First-principles data

crystal & space group & case & measured & theory & remark & result \\
\hline
MoSi2-type Hf2Cu & I4/mmm & - & - & PBEsol & - & calculated band gap 0.00 eV \\
Ta$_3$W$_3$N$_4$ & P4mm, tetragonal & +1.5% strain applied along the [001] axis & - & r2SCAN & - & density of states within about 0.2 eV of the Fermi level 0.250 states/eV per atom; energy relative to the unstrained cell 3.246 meV/atom; uniaxial stress, positive in tension 6.082 GPa \\
NaH & Fm-3m & +1% biaxial strain in the (001) plane & - & PBE & - & static dielectric constant 10.7 \\
RuCo$_3$Si$_8$ & Cmmm, orthorhombic & -2.25% (001) biaxial strain & - & MACE-MPA-0 (machine-learned potential) & - & energy relative to the unstrained cell 11.34 meV/atom; mean in-plane stress, positive in tension -6.297 GPa \\
NiSi2 & Fm-3m & -1.5% biaxial strain in the (001) plane & - & GFN1-xTB (tight binding) & - & energy relative to the unstrained cell -1.349 meV/atom; mean in-plane stress, positive in tension 0.542 GPa \\
SnZrTiS$_6$ & - & 2D sheet & - & PBE & - & electron affinity 5.91 eV \\
CdI2-type HfS$_2$ & - & +2% axial strain along [1$\bar{1}$00] at fixed cross-section & - & PBE+D3(BJ) & - & calculated smallest direct gap 1.745 eV \\
AuAg$_2$Bi$_2$ & Cmce, orthorhombic & -2.4% (100) biaxial strain & - & r2SCAN & - & energy relative to the unstrained cell 12.13 meV/atom; mean in-plane stress, positive in tension -3.843 GPa \\
Ag$_3$Ni$_2$In & P$\bar{6}$m2, hexagonal & +2% (0001) biaxial strain & - & PBEsol & - & calculated band gap 0.00 eV \\
Mg$_8$GdNi$_4$ & I4/mmm, tetragonal & - & - & PBE+U & - & largest spin moment on one atom 7.000 μB \\
Sm$_3$Fe$_{13}$B$_2$ & P6/mmm, hexagonal & - & - & PBE & - & volume 13.8 Å³ per atom \\
RuBiO$_3$ & Pm$\bar{3}$m, cubic & - & - & LDA & - & net magnetic moment 0.16 μB per atom \\
CsCaI2Br & Pmmm & -1% biaxial strain in the (001) plane & CsCaI2Br (phase not stated): density 3.9 g/cm³ (single crystal, Eu-doped) & PBEsol & - & lattice constant a 4.426 Å; lattice constant b 5.492 Å; lattice constant c 8.295 Å; density 4.173 g/cm³; mean distance to the nearest neighbour 3.155 Å; shortest distance from Br to its first shell of neighbours 2.746 Å \\
CsSrCl3 & Cm & +1.5% uniaxial strain along [100] & - & GW (G₀W₀@PBE) & - & calculated smallest direct gap 7.750 eV \\
MoSSe & P6$_3$mc, hexagonal & +1.6% axial strain along [1$\bar{1}$00] at fixed cross-section & - & PET-OMat-S+D3(BJ) (machine-learned potential) & - & energy relative to the unstrained cell 2.724 meV/atom; uniaxial stress, positive in tension 2.934 GPa \\
GeSi$_2$O$_6$ & C222, orthorhombic & -2% (100) biaxial strain & - & PBEsol & - & volume 14.6 Å³ per atom \\
PbCd$_5$S$_2$Se$_4$ & Cm, monoclinic & -0.75% strain applied along the [010] axis & - & PBE0 & - & calculated band gap 2.18 eV \\
TaVSe$_5$ & Pmc2$_1$, orthorhombic & - & - & LDA & doubtful: it includes the strain energy of another functional's geometry & formation energy -0.32 eV per atom \\
ordered PbS$_{0.375}$Se$_{0.625}$ & Pmm2, orthorhombic & - & - & r2SCAN & - & volume 28.4 Å³ per atom \\
Ni3GeSi2 & Pm & -1% uniaxial strain along [001] & - & LDA & - & volume 11.4 Å³ per atom \\
ordered In$_{0.75}$Ga$_{0.25}$P & Amm2, orthorhombic & -0.75% (001) biaxial strain & - & PBEsol & - & volume 23.8 Å³ per atom \\
KCr$_3$O$_8$ & C2/m, monoclinic & -2% strain applied along the [001] axis & KCr3O8 (C2/m): a = 8.572, b = 5.463, c = 7.623 Å (X-ray powder diffraction, on the paper's own axes) & PBEsol & - & lattice constant a 8.642 Å; lattice constant b 5.438 Å; lattice constant c 7.466 Å; density 3.066 g/cm³; mean distance to the nearest neighbour 1.756 Å; shortest distance from Cr to its first shell of neighbours 1.606 Å \\
AlBN$_2$ & P$\bar{3}$m1, trigonal & - & - & rSCAN & - & calculated band gap 2.64 eV \\
Ru$_2$PtCoSi$_4$ & Pm, monoclinic & - & - & PW91 & doubtful: it includes the strain energy of another functional's geometry & formation energy -0.59 eV per atom \\